Calculated properties

Crystal & Space group & Theory & Remark & Volume [Å³/atom] & observed \\
\hline
Cd$_3$S$_2$Se$_2$Zn & Pm & PET-OMat-S (machine-learned potential) & - & 26.3 & - \\
FeMo$_2$ & P$\bar{3}$m1 & PBEsol & - & 14.0 & - \\
LaYNb2O8 & P2 & PBEsol & - & 12.8 & - \\
GaSe$_2$Tl & I4/mcm & PET-OMAD-S (machine-learned potential) & - & 25.3 & volume = 26.01 Å³/atom (diffraction) \\
Ge$_2$PbS$_2$Se$_2$Sn & Pm & rVV10 & - & 25.6 & - \\
CaMoO$_8$SrW & I$\bar{4}$ & PBE & - & 14.3 & - \\
CoNiSi$_4$ & R$\bar{3}$m & PET-OMat-S (machine-learned potential) & - & 13.0 & - \\
FeMnNi$_2$ & I$\bar{4}$m2 & PBEsol & not the ground state & 11.2 & - \\